First-principles data

## BiSbTe3 (R3m), sheet, 1 layer
r2SCAN+D4 results
calculated VBM–CBM gap: 1.08 eV

## Mg₂SnBr₆ (No. 12)
PBE+D3 results
calculated VBM–CBM gap: 2.74 eV

## Co2CuAl, (001) film, about 8 Å thick (on the ordered crystal's own axes), with In for the outermost Al
LDA (VWN) results
calculated VBM–CBM gap: 0.00 eV

## PdTaNbS₆ (No. 8), sheet, 2-layer
GGA-PBEsol results
calculated VBM–CBM gap: 0.00 eV

## w-BN(112̄0) slab, slab thickness = 8.9 Å
r²SCAN results
calculated VBM–CBM gap: 4.41 eV
experiment: bulk BN (phase not stated): band gap = 6.4 eV (300 K, indirect)

## CaCd₂As₂(112̄0) slab (No. 164), slab thickness = 4.5 Å
HSE06@PBE results
calculated VBM–CBM gap: 1.58 eV

## In₂AlP₃(010) slab (No. 44), slab thickness = 12.2 Å
GGA-PBEsol results
calculated VBM–CBM gap: 1.22 eV

## Cd₂ZnS₂Se(100) slab (No. 119), slab thickness = 8.1 Å
TPSS results
calculated VBM–CBM gap: 1.73 eV

## zinc-blende BP (No. 216)
GGA-PBE results
calculated VBM–CBM gap: 1.36 eV
experiment: band gap = 2.0 eV (300 K)

## ilmenite NiTiO3 (R-3), (0001) surface, 4.5 Å film
r²SCAN results
remark: not the ground state
calculated VBM–CBM gap: 0.41 eV

## CsAg₃S₂ (No. 12)
r²SCAN results
calculated VBM–CBM gap: 0.75 eV

## ZnZr2PdIn (Cmmm)
WC results
calculated VBM–CBM gap: 0.00 eV

## Pt₃NiS₄(110) slab (No. 47), slab thickness = 14.9 Å
GGA-PBE results
remark: doubtful: the gap is so narrow that the bands may be crossed or inverted
calculated VBM–CBM gap: 0.08 eV

## GaN, (10-10) film, about 11 Å thick
HSE06@PBE results
calculated VBM–CBM gap: 2.63 eV

## BiSbSeTe2 (C2/m)
HSE06@PBE results
remark: doubtful: the step to a band edge, which was taken from another method's bands, may not hold here
calculated VBM–CBM gap: 0.00 eV

## GaInO₃(112̄0) slab (No. 161), slab thickness = 10.5 Å
HSE06@PBE results
calculated VBM–CBM gap: 2.91 eV
experiment: bulk GaInO3 (β-Ga2O3 type, C2/m): band gap = 3.3 eV (approximate)

## Li₈SbAsV₂O₁₂ (No. 5)
GGA-PBE results
remark: not the ground state
calculated VBM–CBM gap: 0.00 eV

## Mg₄AgAu₃ (No. 229)
LDA results
calculated VBM–CBM gap: 0.00 eV

## Rb₃TaO₈ (No. 121)
HSE06@PBE results
calculated VBM–CBM gap: 5.56 eV

## herzenbergite (SnS), (110) surface plane, slab thickness = 7.6 Å
LAK results
calculated VBM–CBM gap: 1.38 eV
experiment: bulk SnS (orthorhombic (GeS-type, Pnma)): band gap = 1.16 eV (single crystal, 20 K, x-polarised optical absorption)

## In₂AlP₂Sb (No. 164)
r²SCAN results
calculated VBM–CBM gap: 0.00 eV

## Hf₂ZrS₆ (No. 12)
PBE0@PBE results
calculated VBM–CBM gap: 2.33 eV

## YSc₂InN₄(100) slab (No. 119), slab thickness = 11.6 Å
HSE06 results
calculated VBM–CBM gap: 1.97 eV

## LiFeP (P4/nmm), (100) surface, 9.1 Å film
r²SCAN results
remark: doubtful
calculated VBM–CBM gap: 0.00 eV